HSE06 predicts that Rb2InNpO6 (No. 225) has a computed direct gap Eg^dir of 2.81 eV, a bandgap calculated with spin–orbit coupling (SOC) of 2.35 eV and a computed Eg^dir (with SOC) of 2.37 eV. HSE06 gives NiAuF6 (No. 15) a computed direct gap Eg^dir of 2.20 eV and a bandgap calculated with spin–orbit coupling (SOC) of 1.97 eV. r2SCAN+U gives Y3VO5(OH)3 (No. 11) a computed direct gap Eg^dir of 1.97 eV. r2SCAN+rVV10 predicts that BaMg2BiSb (No. 156) has a computed direct gap Eg^dir of 1.49 eV and a bandgap calculated with spin–orbit coupling (SOC) of 0.61 eV. GW (G0W0@r2SCAN) predicts that Ag2MgSnS4 (I-4) has a computed direct gap Eg^dir of 2.07 eV, a QP weight at the VBM of 0.76, a quasiparticle weight at the conduction band minimum of 0.79, a bandgap calculated with spin–orbit coupling (SOC) of 2.06 eV and a computed Eg^dir (with SOC) of 2.06 eV. HSE06 gives Na2Am(CO3)(PO4) (P21/m) a computed direct gap Eg^dir of 3.21 eV. r2SCAN+rVV10 gives MgHgSe2 (No. 160) a computed direct gap Eg^dir of 0.64 eV and a bandgap calculated with spin–orbit coupling (SOC) of 0.55 eV. GW (G0W0@r2SCAN) gives high-temperature monoclinic BiPO4 a computed direct gap Eg^dir of 6.48 eV, a QP weight at the VBM of 0.80, a quasiparticle weight at the conduction band minimum of 0.84, a bandgap calculated with spin–orbit coupling (SOC) of 5.59 eV and a computed Eg^dir (with SOC) of 5.71 eV. Experiment gives it an optical gap of 4.2 eV (from a Tauc plot for an indirect gap, at an unstated temperature, by diffuse reflectance, on a powder).